Sr₂InSbO₆ (C2/m, monoclinic); r2SCAN+D4; calculated largest E_g near the Fermi energy: 2.572 eV; calculated E_gap (HOMO-LUMO): 2.572 eV [lab value: Sr2InSbO6 (P21/c): optical gap = 4.0 eV (roughly, leaving aside a weak absorption at lower energies, at room temperature, by diffuse reflectance, on a powder)]
barium iron phosphide BaFeP (P4/nmm, tetragonal), neutral v_Ba, supercell size: 24 atoms, reference: pure elements; DFT-HSE06 (remark: doubtful: it includes the strain energy of another functional's geometry); formation energy E_f: 1.99 eV
hafnium tantalum carbide HfTaC₂ (R3̄m, rhombohedral), vanadium-for-Ta substitution, substituted fraction x = 1/7; DFT-PBEsol; substitutional energy: 0.95 eV
zirconium niobium palladium antimonide ZrNbPd₁₂Sb₂ (I4/mmm, tetragonal); DFT-HSE06; formation enthalpy: -0.64 eV/atom
Co-Pt-Cu compound Co₃PtCu₃ (R3m, rhombohedral); MACE-MPA-0 (machine-learned potential); G_VRH: 72.30 GPa; Young's modulus E in the Hill approximation: 189.3 GPa; elastic constant C11: 307.1 GPa; elastic constant C12: 128.1 GPa; elastic constant C13: 86.47 GPa; elastic constant C33: 279.8 GPa
Sc2Au3In (P-3m1), (10-10) surface, 8.2 Å film; r2SCAN+SOC; workfunction: 3.97 eV
lutetium zirconium oxide Lu₄Zr₃O₁₂ (P1, triclinic), Sc_Lu (site 4 of 4), dopant: Sc, 25%; DFT-HSE06; calculated largest E_g near the Fermi energy: 5.977 eV; calculated E_gap (HOMO-LUMO): 5.977 eV
V-Al compound V₃Al (P4/mmm, tetragonal), (110) face, slab thickness = 8.6 Å; DFT-r2SCAN; density of states N(E) averaged over approximately E_F ± 0.2 eV: 1.003 states/eV per atom